## ordered SnS0.5Se0.5, 2D sheet
r2SCAN results
remark: doubtful
E_vac − E_VBM: 4.51 eV

## hafnium silicate (Cmmm), (010) slab, film thickness 13.1 Å
PBE results
E_vac − E_VBM: 7.15 eV

## silicon carbide (P-6m2), 2D sheet, 2L
rev-vdW-DF2 results
remark: doubtful
E_vac − E_VBM: 5.36 eV
observed: SiC (cubic, F-43m): ionisation energy 7 eV (photoemission threshold)

## ordered In0.5Al0.5Sb (R3m), (11-20) slab, film thickness 4.5 Å
PBE+D3 results
E_vac − E_VBM: 4.96 eV

## diamond cubic silicon (Fd-3m), (111) slab, d_slab = 12.6 Å, hydrogen termination
WC results
E_vac − E_VBM: 4.76 eV

## GaInSSe (P3m1), 2D sheet, 1-layer
PBE+D3(BJ) results
E_vac − E_VBM: 5.78 eV

## tin monoxide (Pnma), 2D sheet, 3L
LDA results
E_vac − E_VBM: 5.24 eV
observed: SnO (P4/nmm): ionisation energy 4.65 eV (film, p-type, measured in air, photoelectron spectroscopy in air)

## CdCl2-type cadmium bromide, 2D sheet, 3L
r²SCAN+D4 results
E_vac − E_VBM: 7.59 eV

## ReS4Ta (Pm), 2D sheet, 2L
optB86b-vdW results
remark: doubtful
E_vac − E_VBM: 5.48 eV

## hafnia, (100)-cut slab, thickness: approx. 12 Å
LDA results
E_vac − E_VBM: 7.97 eV

## orthorhombic germanium selenide, 2D sheet, 2L
LDA results
E_vac − E_VBM: 4.45 eV
observed: GeSe (orthorhombic layered, Pnma): ionisation energy 5.48 eV (XPS)

## barium orthotitanate (I4/mmm), (001) slab, film thickness 20.2 Å
HSE06 results
E_vac − E_VBM: 4.14 eV

## chalcopyrite BeSiN2 (I-42d), (110) surface, 5.8 Å film
PBE results
E_vac − E_VBM: 6.24 eV

## 1T-hafnium diselenide, 2D sheet, 2L
r²SCAN+D3(BJ) results
E_vac − E_VBM: 5.88 eV

## SrCu2S2 (I4/mmm), (101) surface, 10.7 Å film
LDA results
E_vac − E_VBM: 4.72 eV

## GeSiO4 (Cmmm), (010) surface, 12.3 Å film
PBE results
E_vac − E_VBM: 7.76 eV

## Cl2HfN2Zr, 2D sheet
PBEsol results
remark: doubtful
E_vac − E_VBM: 6.66 eV

## ordered Sn0.25Si0.75 (R3m), (11-20) slab, d_slab = 4.0 Å, hydrogen termination
PBEsol results
E_vac − E_VBM: 5.03 eV

## CGeSi2 (Cm), (010) slab, film thickness 8.6 Å
LDA results
E_vac − E_VBM: 4.98 eV

## AlAsBSb (R3m), (11-20) slab, film thickness 5.8 Å
LDA results
E_vac − E_VBM: 4.28 eV

## titanium trisulfide (P2_1/m), 2D sheet, 1-layer
HSE06 results
E_vac − E_VBM: 5.85 eV

## rutile tin dioxide (P4_2/mnm), (001) slab, film thickness 4.9 Å
optB86b-vdW results
E_vac − E_VBM: 6.40 eV
observed: SnO2 (P42/mnm): ionisation energy 7.9 eV (valence band maximum relative to vacuum)

## BrCs4P (R-3m), (11-20) slab, film thickness 6.2 Å
PBE results
E_vac − E_VBM: 1.80 eV

## Mg2S3Sn (P-3m1), (10-10) slab, film thickness 13.1 Å
optB86b-vdW results
E_vac − E_VBM: 4.44 eV

## CaF4Hg (Cmmm), (010) slab, film thickness 11.1 Å
HSE06@PBE results
E_vac − E_VBM: 8.54 eV

## Ge (Cmcm), (001) surface, 6.6 Å film, hydrogen-capped
HSE06@PBE results
E_vac − E_VBM: 4.64 eV

## zinc oxide (P4_2/mnm), (100) slab, film thickness 11.0 Å
PBEsol+D3(BJ) results
E_vac − E_VBM: 5.83 eV
observed: ZnO (P63mc): ionisation energy 7.4 eV

## MgSSe4Zn4 (R3m), (11-20) slab, film thickness 8.0 Å
r2SCAN results
E_vac − E_VBM: 6.12 eV

## W2S3Se (Cm), sheet, 1 layer
r2SCAN results
remark: doubtful
E_vac − E_VBM: 5.52 eV

## magnesium metavanadate (C2/m), (010) slab, film thickness 6.9 Å
LAK results
E_vac − E_VBM: 7.95 eV

## tetragonal lanthanum vanadate, (110) slab, film thickness 5.3 Å
r2SCAN results
E_vac − E_VBM: 7.41 eV

## GaInSeTe (Cm), 2D sheet, 2L
HSE06@PBE results
E_vac − E_VBM: 5.50 eV